- rhombohedral CdGaSbS in R3m, no. 160, +3% biaxial strain in the (11-20) plane: r2SCAN strain normal to the (11-20) plane -1.824 %
- rhombohedral RbBe4P3 in R-3m, no. 166: r2SCAN mean electron mass 0.34 m_e
- tetragonal Hf6ZrTiP2 in P4/mmm, no. 123: HSE06 density of states within about 0.2 eV of the Fermi level 0.484 states/eV per atom, spin polarisation near the Fermi level -5.53 %, largest spin moment on one atom 1.766 μB
- tetragonal BeK2F4 in I-42m, no. 121: HSE06 calculated band gap 8.66 eV
- trigonal Hg2BeSeTe2 in P3m1, no. 156: PBEsol volume 28.6 Å³/atom
- hexagonal ordered W0.25Mo0.75Se2 in P-6m2, no. 187: LAK (remark: doubtful: it includes the strain energy of another functional's geometry) energy of formation -0.60 eV/atom
- orthorhombic W2B3 in Cmcm, no. 63: PBEsol volume 9.3 Å³/atom
- orthorhombic AgH2OCl in Pmma, no. 51, +1% biaxial strain in the (001) plane: r2SCAN median energy of the optical transitions 9.241 eV, energy relative to the unstrained cell 0.143 meV/atom, mean in-plane stress, positive in tension 0.274 GPa
- Ca2Cd3Cu2 in C2/m, -0.8% biaxial strain in the (001) plane: r2SCAN density of states within about 0.2 eV of the Fermi level 0.422 states/eV per atom, energy relative to the unstrained cell 0.713 meV/atom, mean in-plane stress, positive in tension -0.618 GPa
- orthorhombic Ga3Al4As6Sb in Imm2, no. 44: HSEsol calculated smallest direct gap 1.464 eV
- tetragonal CrCoNi6 in I4/mmm, no. 139: PBEsol density of states within about 0.4 eV of the Fermi level 1.420 states/eV per atom, spin polarisation near the Fermi level -41.72 %, largest spin moment on one atom 2.043 μB
- triclinic W2Mo2Ni in P1, no. 1, +1.5% biaxial strain in the (001) plane, other dimensions held: PBEsol (remark: doubtful: it relaxed to a cell whose proportions differ from the given one's by over 8%) density of states within about 0.2 eV of the Fermi level 1.056 states/eV per atom, energy relative to the unstrained cell 11.37 meV/atom, mean in-plane stress, positive in tension 8.329 GPa
- FeCoPt4Ni4 in P4mm: r2SCAN+rVV10 density of states within about 0.2 eV of the Fermi level 0.838 states/eV per atom, spin polarisation near the Fermi level -62.06 %, largest spin moment on one atom 3.180 μB
- triclinic C14H14B2N2O12Pt in P-1, no. 2, at 6 GPa: r2SCAN+D3(BJ) (remark: without LO-TO splitting) top optical phonon 3589 cm-1
- tetragonal MnSnGe in I4mm, no. 107, spins 90° spiral: LDA (remark: doubtful) energy relative to the parallel start 44.39 meV per Mn atom
- orthorhombic Au4In3Sb in Cmmm, no. 65: SCAN+rVV10 density of states within about 0.2 eV of the Fermi level 0.385 states/eV per atom
- triclinic C19H14F6N2 in P-1, no. 2, at 1.5 GPa: LDA volume 8.6 Å³/atom; vs measured: C19H14F6N2 (P-1) at ambient pressure: volume = 10.38 Å³/atom (90 K, diffraction)
- tetragonal Ca2MgAg4Al3 in P-4m2, no. 115: TPSS (remark: doubtful: it includes the strain energy of another functional's geometry) energy of formation -0.19 eV/atom
- orthorhombic MoNiB2 in Pnma, no. 62: PBEsol volume 9.1 Å³/atom
- triclinic C4H20Cl6Ir2O6 in P-1, no. 2, -0.8% biaxial strain in the (001) plane: r2SCAN+D3(BJ) (remark: doubtful) mean electron mass 3.98 m_e
- Rh5Pd2Zn in I4/mmm: PBEsol density of states within about 0.2 eV of the Fermi level 1.430 states/eV per atom
- trigonal Mg3Zn3SeTe5 in P3m1, no. 156: PET-MAD-S 1.6 (machine-learned potential) volume 30.0 Å³/atom
- triclinic C4H6N4O3Se2 in P-1, no. 2, -1.6% biaxial strain in the (100) plane: rVV10 volume 11.1 Å³/atom
- Sc2MnRu3 in P-3m1: r2SCAN net moment 0.47 μB/atom
- triclinic ordered PtSe0.125S0.875 in P1, no. 1: r2SCAN calculated band gap 0.37 eV
- triclinic HgMn2Zn2STe4 in P1, no. 1: PBEsol volume 27.9 Å³/atom
- orthorhombic MoOs3 in Pmmn, no. 59, +0.75% biaxial strain in the (100) plane: PBEsol density of states within about 0.2 eV of the Fermi level 0.766 states/eV per atom, energy relative to the unstrained cell 3.786 meV/atom, mean in-plane stress, positive in tension 5.550 GPa
- trigonal Ta3MoW2C3 in P3m1, no. 156: PBEsol density of states within about 0.2 eV of the Fermi level 0.322 states/eV per atom, shear modulus (Hill average) 163.2 GPa, Young's modulus (Hill average) 413.4 GPa, elastic constant C11 521.9 GPa, elastic constant C12 163.8 GPa, elastic constant C13 187.3 GPa
- cubic MgVF6 in Fm-3m, no. 225: MACE-MPA-0 (machine-learned potential) shear modulus (Hill average) 40.76 GPa, Young's modulus (Hill average) 103.7 GPa, elastic constant C11 176.0 GPa, elastic constant C12 25.67 GPa, elastic constant C44 26.37 GPa, Poisson's ratio (Hill average) 0.272
- hexagonal NaLuTe2 in P-6m2, no. 187: PBEsol volume 29.3 Å³/atom
- scheelite-type NaO4I in I41/a, no. 88, +0.5% biaxial strain in the (001) plane: PET-OMAD-S (machine-learned potential) volume 14.5 Å³/atom; vs measured: unstrained NaO4I (I41/a): volume = 14.18 Å³/atom (diffraction)
- tetragonal GdNi2P2 in I4/mmm, no. 139, +1.6% uniaxial strain along [100], other dimensions held: MACE-MPA-0 (machine-learned potential) energy relative to the unstrained cell 3.044 meV/atom, uniaxial stress, positive in tension 4.166 GPa